DFT results

Compound, Symmetry, Case, Method, Remark, Result, expt.
CsYSn₂O₆, P4/mmm, -, DFT-PBE, -, volume per atom 14.0 Å³ per atom, -
CaH₂O₂, -, "2D form, isotropic in-plane strain of +1.5%", DFT-r2SCAN, -, lowest Γ-point phonon frequency excluding acoustic modes (imaginary reported as negative) 242.6 cm⁻¹, -
ilmenite-type MnGeO₃, R3̄, +2% uniaxial strain parallel to [0001], DFT-PBEsol, -, lattice parameter along the a axis 4.996 Å; lattice constant c 14.67 Å; ρ_calc 5.517 g/cm^3; nearest-neighbor distance averaged over all atoms 1.930 Å; shortest O–neighbor distance in the first coordination shell 1.893 Å; longest O–neighbour distance in the first coordination sphere 2.081 Å, "unstrained MnGeO3 (ilmenite, R-3): a = 5.015, c = 14.331 Å; unstrained MnGeO3 (orthopyroxene (enstatite type), Pbca): density = 4.777 g/cm³ (X-ray lattice constants)"
Mo4GaTe8, F-43m, "+2% biaxial strain in the (001) plane, other dimensions held", DFT-PBE, -, nearest-neighbor distance averaged over all atoms 2.664 Å; shortest Mo–neighbor distance in the first coordination shell 2.652 Å; longest Mo–neighbour distance in the first coordination sphere 3.096 Å, -
wurtzite CdTe, P63mc, at 1.5 GPa, Stillinger-Weber (force field), without LO-TO splitting, highest-frequency Γ mode without LO–TO splitting 210 cm⁻¹, CdTe (F-43m) at ambient pressure: highest zone-centre phonon = 141 cm⁻¹ (Raman scattering)
InMnF₃, R3m, -, DFT-PBE, -, largest local magnetic moment (spin contribution) 4.385 Bohr magnetons, -
MgTi₂O₄ spinel, Fd3̄m, biaxially strained by -2.4% in the (001) plane, PBE+D2, -, volume per atom 10.6 Å³ per atom, -
TiPtSe₂Te₂, P3m1, -, AM05, -, computed energy gap 0.00 eV, -
cubic KBH₄, F4̄3m, +1% uniaxial strain parallel to [110], WC, -, volume per atom 11.7 Å³ per atom, unstrained KBH4 (P42/nmc): volume = 12.01 Å³/atom (diffraction)
HfTaSi₃Ge, Cm, -, revTPSS, doubtful: it includes the strain energy of another functional's geometry, formation energy -0.49 eV atom⁻¹, -
simple cubic Sb, -, -, DFT-PBE, -, K_0 55 GPa, Sb (R-3m): bulk modulus = 42 GPa (298 K)
Rb₃CrBr₆, I4/mmm, at a pressure of 4 GPa, DFT-PBEsol, -, ΔV/V -15.39 %, -
Na₂Hg, I4/mcm, -, DFT-PBEsol, -, computed energy gap 0.00 eV, -
Li₂BiNbO₆, R3, -, DFT-PBEsol, -, lattice parameter along the a axis 5.221 Å; lattice constant c 14.01 Å; ρ_calc 6.202 g/cm^3; nearest-neighbor distance averaged over all atoms 1.970 Å; shortest Nb–neighbor distance in the first coordination shell 1.927 Å; longest Nb–neighbour distance in the first coordination sphere 2.046 Å, -
W5Mo2, Fmmm, "+3% biaxial strain in the (001) plane, other dimensions held", PET-OMat-S (machine-learned potential), -, elastic strain energy 53.87 meV atom⁻¹; mean in-plane normal stress in the tension-positive convention 16.68 GPa, -
Hf₂ZrTiO₈, P4̄2m, -, DFT-PBEsol, doubtful, direction-averaged hole mass m_h (harmonic mean) 2.294 m_0, -